Computed values

MnGeCl6 (space group R3, No. 146) by rev-vdW-DF2 => net magnetic moment μ 0.6 Bohr magnetons per atom
rock salt zirconium(III) nitride, (110) facet, slab thickness = 8.0 Å by AM05 => DOS within ~0.2 eV of E_F 0.481 states/eV per atom
RuNbO4 (space group Cmmm, No. 65), neutral oxygen vacancy defect (v_O) (next to 1 Nb and 2 Ru), 24-atom simulation cell by LAK => DOS within ~0.4 eV of E_F 0.447 states/eV per atom
In2Ga2AlAs4P (space group Cm) by SevenNet-l3i5 (machine-learned potential) => ΔH_f -0.3 eV per atom
MoSi2-type Au2Al (space group I4/mmm, No. 139), (110) facet, slab thickness = 4.7 Å by DFT (LDA) => surface energy per unit area 1.0 J/m^2
BaCd2P2 (space group P-3m1, No. 164), (11-20) facet, slab thickness = 6.7 Å by DFT-PBEsol => conduction band minimum below the vacuum level 3.4 eV
In4Sb3As (space group P-43m) by DFT-PBEsol => cell parameter a 6.410 angstrom
MgSnAs2 (space group R3m, No. 160) by vdW-DF-cx (remark: doubtful) => DOS within ~0.2 eV of E_F 0.085 states/eV per atom
PtPdSi2 (space group Pmn21) by PET-OMat-S (machine-learned potential) (remark: without LO-TO splitting) => highest Γ-point phonon frequency 396 cm⁻¹
epsilon-dititanium nitride, (100) facet, slab thickness = 5.0 Å by DFT-PBE => avg. NN distance r_NN 2.021 angstrom, extent of the slab's atomic coordinates along the surface normal 3.745 angstrom, shortest nearest-neighbor distance 1.977 angstrom
ordered NaTa0.5Nb0.5O3 (space group R-3, No. 148), (11-20) facet, slab thickness = 11.0 Å by DFT-PBE => computed band gap 2.8 eV
Hf3SnSe8 (space group P-3m1, No. 164) by PBE+D3(BJ) => mean atomic volume 25 Å^3/atom
YSc2N3 (space group P-3m1), (10-10) surface, 5.6 Å film by DFT-PBEsol => WF 3.8 eV
SnGe2Te3 (space group Cm, No. 8) by DFT-PBEsol => cell parameter a 7.402 angstrom, unit-cell parameter b 12.81 angstrom, c-axis lattice parameter 4.278 angstrom, density ρ 6.413 g/cm^3, avg. NN distance r_NN 2.857 angstrom, average bond length from Te to its 6 closest atoms 3.041 angstrom
Ga3Sn (space group Cm, No. 8), zinc-for-gallium substitution (Zn_Ga) (site 1 of 3), substitution level 1/24 by DFT (r2SCAN) (remark: doubtful: it includes the strain energy of another functional's geometry) => energy of substitution 0.0 eV
Sr2HfSnO6 (space group I4/m, No. 87) by DFT-PBE => cell parameter a 5.769 angstrom, c-axis lattice parameter 8.303 angstrom
MnPtAs (space group F-43m, No. 216), (110) facet, slab thickness = 6.3 Å by MACE-MPA-0 (machine-learned potential) => surface energy per unit area 1.0 J/m^2
ordered Zr0.75Ti0.25Te2 (space group P2/m, No. 10) by r2SCAN+rVV10 (remark: doubtful: it includes the strain energy of another functional's geometry) => ΔH_f -1.0 eV per atom
Pb3GeSi3C5 (space group P3m1, No. 156), neutral silicon vacancy defect (v_Si) (site 3 of 3), 36-atom simulation cell by DFT (LDA) => cell spin magnetic moment 0.000 μB, largest atomic spin magnetic moment 0.000 μB
Li2AuCd (space group Fm-3m, No. 225), neutral cadmium-on-gold antisite defect (Cd_Au), relative to the pure elements, supercell of 32 atoms by PET-OMat-S (machine-learned potential) => defect formation enthalpy ΔH_f 0.8 eV
ordered In0.5Ga0.5Se0.5Te0.5 (space group P3m1, No. 156) by PBE+D3(BJ) => computed lowest direct bandgap 0.213 eV
W2C (space group P-31m), B substituting for C (site 1 of 2), 1 in 9 by SCAN (remark: doubtful: it includes the strain energy of another functional's geometry) => energy of substitution -0.1 eV
ordered In0.25Ga0.25Al0.5N (space group I-4, No. 82), (100) facet, slab thickness = 11.4 Å by DFT-PBEsol => avg. NN distance r_NN 1.882 angstrom, extent of the slab's atomic coordinates along the surface normal 10.61 angstrom, shortest nearest-neighbor distance 1.465 angstrom
MgSn2GeO4 (space group Pm, No. 6) by DFT (LDA) => hole eff. mass (directional harmonic avg.) 0.932 mₑ
half-Heusler HfPtGe (space group F-43m, No. 216) by AM05 (remark: doubtful: it includes the strain energy of another functional's geometry) => ΔH_f -1.0 eV per atom
ordered Sn0.25Si0.25Ge0.5 (space group P3m1, No. 156), neutral germanium vacancy defect (v_Ge) (site 2 of 4), 32-atom simulation cell by DFT-PBE => DOS within ~0.4 eV of E_F 0.216 states/eV per atom
ordered In0.5Al0.5GaO3 (space group R3, No. 146) by DFT-PBE => average electron effective mass 0.23 mₑ
SrMg2Bi2 (space group P-3m1, No. 164), neutral native magnesium interstitial (Mg_i), relative to the pure elements, supercell of 30 atoms by MACE-MPA-0+D3(BJ) (machine-learned potential) => defect formation enthalpy ΔH_f 0.6 eV
W (space group Im-3m), Mo substituting for W, 1 in 32 by DFT (r2SCAN) => DOS within ~0.4 eV of E_F 0.415 states/eV per atom
MgZnNF (space group P-6m2, No. 187), (11-20) facet, slab thickness = 7.0 Å by PBEsol+D3 => conduction band minimum below the vacuum level 3.2 eV
lithium metagallate (LiGaO2) (space group P4/mmm, No. 123) by PBE+D3 => mean atomic volume 9 Å^3/atom [measured: LiGaO2 (Pna21): volume 10.75 Å³/atom (diffraction)]
Au4In7Sb (space group Amm2), neutral Au-on-In antisite (site 3 of 5), 24-atom cell, from the pure elements by LAK (remark: doubtful: it includes the strain energy of another functional's geometry) => defect formation enthalpy ΔH_f 0.1 eV